First-principles data

In₂GeSiO₇ (Cm)
functional: HSE06 hybrid DFT
calculated band-gap energy: 4.23 eV

KMgBi (P4/nmm)
functional: HSEsol
calculated band-gap energy: 1.00 eV
experiment: band gap 0.02 eV (single crystal, 5.2 K, scanning tunnelling spectroscopy)

Pt3TeSe5 (P3m1), +1.5% biaxial strain in the (0001) plane
functional: DFT (PBE)
calculated band-gap energy: 0.00 eV

trigonal IrTe₂, +3% biaxial strain in the (0001) plane
functional: DFT-LDA
calculated band-gap energy: 0.00 eV
experiment: unstrained IrTe2 (C2/m): band gap 0 eV (a metal, no gap)

Ru₆NbTa (P4/mmm), +0.75% uniaxial strain along [100]
functional: PW91
calculated band-gap energy: 0.00 eV

alpha-SnS (Pnma)
functional: GW (G0W0 from PBE)
calculated band-gap energy: 1.06 eV
experiment: band gap 1.1 eV (herzenbergite, indirect)

InAs
functional: HSE06 hybrid DFT
calculated band-gap energy: 0.42 eV
experiment: band gap 0.35 eV (298 K)

dolomite-type CdMgC₂O₆ (R-3), +1.8% shear strain between [1-100] and [0001]
functional: HSE06@PBE
calculated band-gap energy: 5.34 eV

Si₅P₆O₂₅ (R-3)
functional: HSE06@PBE
calculated band-gap energy: 7.59 eV

SbFeNi₂O₆ (R3), +2% biaxial strain in the (0001) plane
functional: WC
calculated band-gap energy: 0.00 eV

TiHf₃S₅Se₃ (P3m1)
functional: HSEsol
calculated band-gap energy: 0.87 eV

SiGe3O8 (C2/m)
functional: optB86b-vdW+U
calculated band-gap energy: 1.90 eV